PET-OMat-S (machine-learned potential) gives Au5Zn in R32 an elastic constant C44 of 18.82 GPa. MACE-MPA-0 (machine-learned potential) gives Ag2TaNbO6 in R3 an elastic constant C44 of 29.54 GPa, a Poisson's ratio ν_H in the Hill approximation of 0.357, an aggregate compressional wave velocity V_P of 4.784 km s⁻¹, a transverse elastic wave velocity in the polycrystal of 2.256 km s⁻¹ and a θ_D from the mean sound velocity of 324.2 K. PET-OMat-S (machine-learned potential) gives AlCu in P4/mmm (remark: doubtful: it relaxed to a cell whose proportions differ from the given one's by over 8%) an elastic constant C44 of 37.79 GPa, a Poisson's ratio ν_H in the Hill approximation of 0.346, an aggregate compressional wave velocity V_P of 5.371 km s⁻¹, a transverse elastic wave velocity in the polycrystal of 2.608 km s⁻¹ and a θ_D from the mean sound velocity of 367.9 K. PET-OMat-S+D3(BJ) (machine-learned potential) gives TiSiC2 in P3m1 an elastic constant C44 of 22.66 GPa and a Poisson's ratio ν_H in the Hill approximation of 0.349. MACE-MPA-0+D3(BJ) (machine-learned potential) predicts that CuPt-ordered Ga2PAs in R3m has an elastic constant C44 of 36.61 GPa, a Poisson's ratio ν_H in the Hill approximation of 0.285, an empirically estimated Vickers hardness of 6.134 GPa, an aggregate compressional wave velocity V_P of 5.337 km s⁻¹, a transverse elastic wave velocity in the polycrystal of 2.929 km s⁻¹ and a θ_D from the mean sound velocity of 349.6 K. MACE-MPA-0 (machine-learned potential) predicts that Co2NBr in P3m1 has an elastic constant C44 of 16.98 GPa, a Poisson's ratio ν_H in the Hill approximation of 0.292, an aggregate compressional wave velocity V_P of 3.812 km s⁻¹, a transverse elastic wave velocity in the polycrystal of 2.066 km s⁻¹ and a θ_D from the mean sound velocity of 287.3 K. PET-OMat-S (machine-learned potential) gives MoP in P-6m2 an elastic constant C44 of 174.8 GPa, a Poisson's ratio ν_H in the Hill approximation of 0.224, an aggregate compressional wave velocity V_P of 7.395 km s⁻¹, a transverse elastic wave velocity in the polycrystal of 4.412 km s⁻¹ and a θ_D from the mean sound velocity of 596.3 K. Measurements on it find a Debye temperature of 573 K (hexagonal WC-type, single crystal, calorimetric, specific heat). PET-OMat-S (machine-learned potential) predicts that Ti3Ni3SiGe2 in P-62m has an elastic constant C44 of 107.5 GPa. PET-OMat-S (machine-learned potential) gives B2 NiMn in Pm-3m an elastic constant C44 of 98.58 GPa and a Poisson's ratio ν_H in the Hill approximation of 0.362. DFT-PBE gives YAlN2 in P4/mmm (on the lattice of YScN2) an elastic constant C44 of 130.3 GPa. MACE-MPA-0 (machine-learned potential) predicts that ZrSiO in P4/nmm has an elastic constant C44 of 107.7 GPa, a Poisson's ratio ν_H in the Hill approximation of 0.277, an aggregate compressional wave velocity V_P of 8.014 km s⁻¹, a transverse elastic wave velocity in the polycrystal of 4.454 km s⁻¹ and a θ_D from the mean sound velocity of 622.5 K. MACE-MPA-0 (machine-learned potential) predicts that Ga2AsSb in P-4m2 (fixed In2AsSb cell) has an elastic constant C44 of 26.65 GPa, a Poisson's ratio ν_H in the Hill approximation of 0.065, an aggregate compressional wave velocity V_P of 3.377 km s⁻¹, a transverse elastic wave velocity in the polycrystal of 2.303 km s⁻¹ and a θ_D from the mean sound velocity of 233.1 K. MACE-MPA-0 (machine-learned potential) predicts that Fe5Co3Pt2 in P4/mmm has an elastic constant C44 of 119.7 GPa. PET-OMAD-S (machine-learned potential) gives HfNb3Si2C6 in P3m1 an elastic constant C44 of 32.97 GPa, a Poisson's ratio ν_H in the Hill approximation of 0.356, an aggregate compressional wave velocity V_P of 6.587 km s⁻¹, a transverse elastic wave velocity in the polycrystal of 3.113 km s⁻¹ and a θ_D from the mean sound velocity of 442.9 K. PET-OMat-S (machine-learned potential) gives ZnPtF6 in R-3 (fixed NiPtF6 cell) an elastic constant C44 of 38.95 GPa. PET-MAD-S 1.6 (machine-learned potential) predicts that Na2MgF4 in I4/mmm has an elastic constant C44 of 27.29 GPa, a Poisson's ratio ν_H in the Hill approximation of 0.262, an aggregate compressional wave velocity V_P of 6.218 km s⁻¹, a transverse elastic wave velocity in the polycrystal of 3.530 km s⁻¹ and a θ_D from the mean sound velocity of 504.8 K. PET-OMat-S (machine-learned potential) gives NbAlC2 in P3m1 (remark: doubtful) an elastic constant C44 of 105.1 GPa, a Poisson's ratio ν_H in the Hill approximation of 0.303, an aggregate compressional wave velocity V_P of 8.095 km s⁻¹, a transverse elastic wave velocity in the polycrystal of 4.301 km s⁻¹ and a θ_D from the mean sound velocity of 616.5 K. DFT-PBEsol gives GaAl2Sb2As in P3m1 an elastic constant C44 of 26.83 GPa. PET-OMAD-S (machine-learned potential) gives CaAgGe in P-62m an elastic constant C44 of 36.70 GPa, a Poisson's ratio ν_H in the Hill approximation of 0.309, an aggregate compressional wave velocity V_P of 4.114 km s⁻¹, a transverse elastic wave velocity in the polycrystal of 2.162 km s⁻¹ and a θ_D from the mean sound velocity of 262.2 K. PET-OMAD-S (machine-learned potential) gives Li6InAuS4 in R-3 an elastic constant C44 of 3.70 GPa, a Poisson's ratio ν_H in the Hill approximation of 0.407, an aggregate compressional wave velocity V_P of 3.102 km s⁻¹, a transverse elastic wave velocity in the polycrystal of 1.227 km s⁻¹ and a θ_D from the mean sound velocity of 158.1 K. DFT-PBEsol predicts that Sr3AsCl3 in Pm-3m has an elastic constant C44 of 15.35 GPa, a Poisson's ratio ν_H in the Hill approximation of 0.237, an aggregate compressional wave velocity V_P of 4.380 km s⁻¹, a transverse elastic wave velocity in the polycrystal of 2.570 km s⁻¹ and a θ_D from the mean sound velocity of 269.7 K. MACE-MPA-0 (machine-learned potential) gives VGaP in P-62m an elastic constant C44 of 11.17 GPa. PET-OMat-S (machine-learned potential) gives GeSi7 in P-4m2 an elastic constant C44 of 70.23 GPa, a Poisson's ratio ν_H in the Hill approximation of 0.215, an empirically estimated Vickers hardness of 8.873 GPa, an aggregate compressional wave velocity V_P of 7.760 km s⁻¹, a transverse elastic wave velocity in the polycrystal of 4.673 km s⁻¹ and a θ_D from the mean sound velocity of 559.7 K. DFT-PBE predicts that Lu2O3 in R-3 has an elastic constant C44 of 57.74 GPa, a Poisson's ratio ν_H in the Hill approximation of 0.258, an aggregate compressional wave velocity V_P of 4.900 km s⁻¹, a transverse elastic wave velocity in the polycrystal of 2.799 km s⁻¹ and a θ_D from the mean sound velocity of 377.2 K. Experiment gives Lu2O3 (Ia-3) a Poisson's ratio of 0.287 (polycrystal, 95.7% dense, 293 K, sonic resonance). Experiment gives Lu2O3 (Mn2O3 type, Ia-3) a longitudinal speed of sound of 5.073 km/s (polycrystal, 293 K, 96% dense, resonance), a transverse speed of sound of 2.772 km/s (polycrystal, 293 K, 96% dense, resonance) and a Debye temperature of 376.1 K (polycrystal, 293 K, from elastic constants, 96% dense). PET-OMat-S (machine-learned potential) gives NbSiC2 in P3m1 an elastic constant C44 of 24.09 GPa, a Poisson's ratio ν_H in the Hill approximation of 0.357, an aggregate compressional wave velocity V_P of 7.407 km s⁻¹, a transverse elastic wave velocity in the polycrystal of 3.495 km s⁻¹ and a θ_D from the mean sound velocity of 505.3 K. MACE-MPA-0 (machine-learned potential) gives ZnSe in P63mc (on the lattice of ZnS) an elastic constant C44 of 15.98 GPa. Stillinger-Weber (force field) gives Hg3SSeTe in P3m1 an elastic constant C44 of 16.40 GPa, a Poisson's ratio ν_H in the Hill approximation of 0.351, an aggregate compressional wave velocity V_P of 3.005 km s⁻¹, a transverse elastic wave velocity in the polycrystal of 1.441 km s⁻¹ and a θ_D from the mean sound velocity of 157.5 K. Stillinger-Weber (force field) predicts that Hg4SSe3 in P3m1 has an elastic constant C44 of 18.03 GPa, a Poisson's ratio ν_H in the Hill approximation of 0.339, an aggregate compressional wave velocity V_P of 3.177 km s⁻¹, a transverse elastic wave velocity in the polycrystal of 1.568 km s⁻¹ and a θ_D from the mean sound velocity of 174.0 K. PET-OMAD-S (machine-learned potential) gives Zr4AlIn in P-6m2 an elastic constant C44 of 44.27 GPa, a Poisson's ratio ν_H in the Hill approximation of 0.300, an aggregate compressional wave velocity V_P of 4.887 km s⁻¹, a transverse elastic wave velocity in the polycrystal of 2.611 km s⁻¹ and a θ_D from the mean sound velocity of 315.7 K. MACE-MPA-0 (machine-learned potential) gives BiGaAsSb in R3m an elastic constant C44 of 22.72 GPa, a Poisson's ratio ν_H in the Hill approximation of 0.346, an aggregate compressional wave velocity V_P of 2.724 km s⁻¹, a transverse elastic wave velocity in the polycrystal of 1.321 km s⁻¹ and a θ_D from the mean sound velocity of 149.7 K. EAM (force field) gives CoPdNi6 in P4/mmm an elastic constant C44 of 102.6 GPa, a Poisson's ratio ν_H in the Hill approximation of 0.320, an aggregate compressional wave velocity V_P of 5.319 km s⁻¹, a transverse elastic wave velocity in the polycrystal of 2.738 km s⁻¹ and a θ_D from the mean sound velocity of 404.6 K. GFN1-xTB (tight binding) predicts that BN in P-6m2 has an elastic constant C44 of 0.40 GPa and a Poisson's ratio ν_H in the Hill approximation of 0.240. In experiments on BN (cubic, F-43m), the Poisson's ratio is 0.15.